Within r²SCAN, V2Ni3Pt3 in No. 166 is found to have a highest magnetic moment on any atom of 1.56 μB, a volume magnetization μ_0M of 0.06 T, an abs(P(E_F)) of 34 % and an energy of the lowest non-ferromagnetic order relative to the ferromagnetic state of -4 meV per magnetic atom.
SrMnSi in No. 129 was studied in GGA-PBE, where its highest magnetic moment on any atom equals 2.12 μB, its volume magnetization μ_0M equals 0.00 T, its abs(P(E_F)) equals 0.0 % and its energy of the lowest non-ferromagnetic order relative to the ferromagnetic state equals -3 meV per magnetic atom.
Within GGA-PBE, Ce2Pd6Cu11 in No. 166 is found to have a highest magnetic moment on any atom of 0.73 μB, a volume magnetization μ_0M of 0.06 T, an abs(P(E_F)) of 57 % and an energy of the lowest non-ferromagnetic order relative to the ferromagnetic state of 3 meV per magnetic atom.
Within r2SCAN+U, CuCrF6 in No. 2 is found to have a highest magnetic moment on any atom of 1.65 μB and a volume magnetization μ_0M of 0.37 T.
Within r²SCAN, VAl in No. 65 is found to have a highest magnetic moment on any atom of 1.55 μB, a volume magnetization μ_0M of 0.00 T, an abs(P(E_F)) of 0.0 % and an energy of the lowest non-ferromagnetic order relative to the ferromagnetic state of -58 meV per magnetic atom.
LaRu3Ga2 in No. 191 was studied in r²SCAN, where its highest magnetic moment on any atom equals 0.87 μB, its volume magnetization μ_0M equals 0.26 T, its abs(P(E_F)) equals 18 % and its energy of the lowest non-ferromagnetic order relative to the ferromagnetic state equals 11 meV per magnetic atom.
Within GGA-PBE, Zr2Mn in No. 140 is found to have a highest magnetic moment on any atom of 1.41 μB, a volume magnetization μ_0M of 0.00 T, an abs(P(E_F)) of 0.0 % and an energy of the lowest non-ferromagnetic order relative to the ferromagnetic state of -26 meV per magnetic atom.
Tl2OsBr6 in No. 139 was studied in r2SCAN+rVV10, where its highest magnetic moment on any atom equals 1.20 μB and its volume magnetization μ_0M equals 0.00 T.
LuCrFeSi2 in No. 129 was studied in r²SCAN, where its highest magnetic moment on any atom equals 2.76 μB, its volume magnetization μ_0M equals 0.00 T, its abs(P(E_F)) equals 0.0 % and its energy of the lowest non-ferromagnetic order relative to the ferromagnetic state equals -150 meV per magnetic atom.
CoMn2O4 in No. 74 was studied in r2SCAN+rVV10, where its highest magnetic moment on any atom equals 3.79 μB, its volume magnetization μ_0M equals 0.80 T, its abs(P(E_F)) equals 100 % and its energy of the lowest non-ferromagnetic order relative to the ferromagnetic state equals -90 meV per magnetic atom. Measurements on CoMn2O4 (spinel) find a saturation moment per atom of 0.014 μB (4 K).
VP2O7 in No. 43 was studied in r2SCAN+rVV10, where its highest magnetic moment on any atom equals 0.70 μB, its volume magnetization μ_0M equals 0.00 T and its energy of the lowest non-ferromagnetic order relative to the ferromagnetic state equals -1 meV per magnetic atom.
Within r2SCAN+U, Na4Fe3F12 in No. 1 is found to have a highest magnetic moment on any atom of 4.04 μB, a volume magnetization μ_0M of 0.29 T and an energy of the lowest non-ferromagnetic order relative to the ferromagnetic state of -41 meV per magnetic atom.
Within GGA-PBE, MnNiAs in No. 129 is found to have a highest magnetic moment on any atom of 3.15 μB, a volume magnetization μ_0M of 0.00 T, an abs(P(E_F)) of 0.0 % and an energy of the lowest non-ferromagnetic order relative to the ferromagnetic state of -104 meV per magnetic atom.
KVO2 in No. 92 was studied in r²SCAN, where its highest magnetic moment on any atom equals 1.45 μB, its volume magnetization μ_0M equals 0.36 T, its abs(P(E_F)) equals 100 % and its energy of the lowest non-ferromagnetic order relative to the ferromagnetic state equals 10 meV per magnetic atom.
Within r²SCAN, Bi2FeCrO6 in R3 is found to have a highest magnetic moment on any atom of 3.81 μB, a volume magnetization μ_0M of 0.19 T and an energy of the lowest non-ferromagnetic order relative to the ferromagnetic state of -58 meV per magnetic atom.
Within r2SCAN+U, LiRuWO6 in P-421m is found to have a highest magnetic moment on any atom of 1.30 μB, a volume magnetization μ_0M of 0.00 T and an energy of the lowest non-ferromagnetic order relative to the ferromagnetic state of -231.3 meV per magnetic atom.
Within r2SCAN+rVV10, CuCl2 in No. 29 is found to have a highest magnetic moment on any atom of 0.58 μB, a volume magnetization μ_0M of 0.00 T and an energy of the lowest non-ferromagnetic order relative to the ferromagnetic state of -2 meV per magnetic atom. Experimentally, CuCl2 (monoclinic layered, C2/m) has an ordered moment of 0.5 μB (for Cu, 2 K, neutron powder diffraction).
MnRuAs in No. 189 was studied in r²SCAN, where its highest magnetic moment on any atom equals 3.90 μB, its abs(P(E_F)) equals 50 % and its energy of the lowest non-ferromagnetic order relative to the ferromagnetic state equals 37 meV per magnetic atom.
Within r²SCAN, CoMnN2 in I-42d is found to have a highest magnetic moment on any atom of 2.22 μB, a volume magnetization μ_0M of 0.00 T and an abs(P(E_F)) of 97 %.
Within r²SCAN, CeVO4 in No. 152 is found to have a highest magnetic moment on any atom of 0.94 μB, a volume magnetization μ_0M of 0.11 T and an energy of the lowest non-ferromagnetic order relative to the ferromagnetic state of 0.0 meV per magnetic atom.
PaPtGa in P-62m was studied in r²SCAN (remark: the magnetic order is undecided), where its highest magnetic moment on any atom equals 0.67 μB, its volume magnetization μ_0M equals 0.17 T and its abs(P(E_F)) equals 47 %.
RbNiWCl6 in No. 187 was studied in r2SCAN+U+rVV10, where its highest magnetic moment on any atom equals 1.82 μB, its volume magnetization μ_0M equals 0.00 T and its energy of the lowest non-ferromagnetic order relative to the ferromagnetic state equals -77 meV per magnetic atom.
BeCr2O4 in No. 227 was studied in GGA-PBE, where its highest magnetic moment on any atom equals 2.19 μB, its volume magnetization μ_0M equals 0.00 T and its energy of the lowest non-ferromagnetic order relative to the ferromagnetic state equals -254 meV per magnetic atom. In the lab, BeCr2O4 (Pnma) shows an ordered moment of 1.55 μB (for Cr, 4.2 K, Cr I site).
K3CeF6 in Fm-3m was studied in r2SCAN+U (remark: the magnetic order is undecided), where its highest magnetic moment on any atom equals 0.93 μB, its volume magnetization μ_0M equals 0.05 T and its energy of the lowest non-ferromagnetic order relative to the ferromagnetic state equals 0.0 meV per magnetic atom.
Within r2SCAN+U, Ba3Mn2O5 in C2/m is found to have a highest magnetic moment on any atom of 4.04 μB, a volume magnetization μ_0M of 0.00 T and an energy of the lowest non-ferromagnetic order relative to the ferromagnetic state of -10 meV per magnetic atom.
CuFeO(OH)2F in No. 4 was studied in r2SCAN+rVV10, where its highest magnetic moment on any atom equals 3.69 μB, its volume magnetization μ_0M equals 0.00 T and its energy of the lowest non-ferromagnetic order relative to the ferromagnetic state equals -40.3 meV per magnetic atom.
Cs2V2HF5 in No. 38 was studied in HSE06, where its highest magnetic moment on any atom equals 1.99 μB, its volume magnetization μ_0M equals 0.00 T and its energy of the lowest non-ferromagnetic order relative to the ferromagnetic state equals -155 meV per magnetic atom.
TiBO3 in C2/c was studied in r2SCAN+U (remark: the magnetic order is undecided), where its highest magnetic moment on any atom equals 0.75 μB, its volume magnetization μ_0M equals 0.25 T and its energy of the lowest non-ferromagnetic order relative to the ferromagnetic state equals 0.0 meV per magnetic atom.
Within r2SCAN+U, Mg3NiO4 in No. 221 is found to have a highest magnetic moment on any atom of 1.65 μB, a volume magnetization μ_0M of 0.00 T and an energy of the lowest non-ferromagnetic order relative to the ferromagnetic state of -138 meV per magnetic atom.
LiMnN in P42/mmc was studied in r²SCAN, where its highest magnetic moment on any atom equals 3.60 μB, its volume magnetization μ_0M equals 0.00 T and its energy of the lowest non-ferromagnetic order relative to the ferromagnetic state equals -650 meV per magnetic atom.
MgFe2Mo2O8Cl2 in No. 12 was studied in r2SCAN+U, where its highest magnetic moment on any atom equals 3.40 μB, its volume magnetization μ_0M equals 0.00 T and its energy of the lowest non-ferromagnetic order relative to the ferromagnetic state equals -17 meV per magnetic atom.
Within r2SCAN+U, PtCrO4 in No. 65 is found to have a highest magnetic moment on any atom of 2.12 μB, a volume magnetization μ_0M of 0.38 T, an abs(P(E_F)) of 93 % and an energy of the lowest non-ferromagnetic order relative to the ferromagnetic state of 22 meV per magnetic atom.